With DFT-HSE06, we obtain for a neutral Ti interstitial in CaMg2Ti2O7 in Imm2 (24-atom cell) (remark: doubtful: the moment doesn't fit the electron count, so bands are partly filled on this k-mesh) a calculated largest spacing between adjacent energy levels near the Fermi level of 2.653 eV, a calculated electronic gap between occupied and empty levels of 0.000 eV, a net magnetic moment of the simulation cell (spin only) of 3 Bohr magnetons and a largest single-site spin moment (m_max) of 0.784 Bohr magnetons.
With DFT-PBEsol, we obtain for V_H⁰ in trigonal K₂SiH₆ (54-site supercell) (remark: doubtful: the moment doesn't fit the electron count, so bands are partly filled on this k-mesh) a calculated largest spacing between adjacent energy levels near the Fermi level of 1.399 eV and a calculated electronic gap between occupied and empty levels of 0.000 eV.
With DFT-HSE06, we obtain for Hg substituting for Au in a sheet of SnAu2F8 (1 in 6) (remark: doubtful) a calculated largest spacing between adjacent energy levels near the Fermi level of 2.002 eV.
With PBE0, we obtain for In₃Al₃PAs₅ in R3 a calculated largest spacing between adjacent energy levels near the Fermi level of 2.276 eV and a calculated electronic gap between occupied and empty levels of 2.276 eV.
Experimentally, undoped K2Cu2GeS4 (monoclinic) has a band gap of 2.3 eV (single crystal). With DFT-HSE06, we obtain for Cs_K (site 2 of 2) in K₂Cu₂GeS₄ in P2/c (site fraction 1/8) a calculated largest spacing between adjacent energy levels near the Fermi level of 2.649 eV and a calculated electronic gap between occupied and empty levels of 2.649 eV.
Calculations on V_F⁰ (2-fold site) in CsRbTeF₆ in P3 (27-site supercell) with r2SCAN+D4 (remark: doubtful) yield a calculated largest spacing between adjacent energy levels near the Fermi level of 2.099 eV.
Calculations on Pb_Sn (next to 6 S) in Hf₂Sn₂S₇Se in P3m1 (site fraction 1/6) with DFT (LDA) yield a calculated largest spacing between adjacent energy levels near the Fermi level of 0.406 eV and a calculated electronic gap between occupied and empty levels of 0.406 eV.
Calculations on v_P⁰ in MnVP₂O₈F₂ in P-1 (28-site supercell) with DFT-HSE06 (remark: doubtful) yield a calculated largest spacing between adjacent energy levels near the Fermi level of 1.111 eV, a calculated electronic gap between occupied and empty levels of 1.099 eV, a net magnetic moment of the simulation cell (spin only) of 3 Bohr magnetons and a largest single-site spin moment (m_max) of 2.460 Bohr magnetons.
Measurements on MgSiO3 (enstatite, Pbca) find a band gap of 8.8 eV (300 K, normal-incidence specular reflectance). Calculations on MgSiO₃ ilmenite with AM05 yield a calculated largest spacing between adjacent energy levels near the Fermi level of 6.288 eV and a calculated electronic gap between occupied and empty levels of 6.288 eV.
With DFT-HSE06, we obtain for Na substituting for Ca (site 1 of 2) in Ca8AuBi5 in I-4 (6.25% Na) a calculated largest spacing between adjacent energy levels near the Fermi level of 0.731 eV and a calculated electronic gap between occupied and empty levels of 0.000 eV.
Measurements on undoped BaSnO3 (perovskite, Pm-3m) find a band gap of 3.1 eV. Calculations on Mg substituting for Sn in cubic BaSnO3 in Pm-3m (1 in 8) with MS0 yield a calculated largest spacing between adjacent energy levels near the Fermi level of 2.010 eV and a calculated electronic gap between occupied and empty levels of 0.000 eV.
Experimentally, RbHgSbSe3 (P21/c) has an optical gap of 1.7 eV (roughly, at an unstated temperature, by diffuse reflectance). With DFT-HSE06, we obtain for RbHgSbSe₃ in P2₁/c a calculated largest spacing between adjacent energy levels near the Fermi level of 1.845 eV and a calculated electronic gap between occupied and empty levels of 1.845 eV.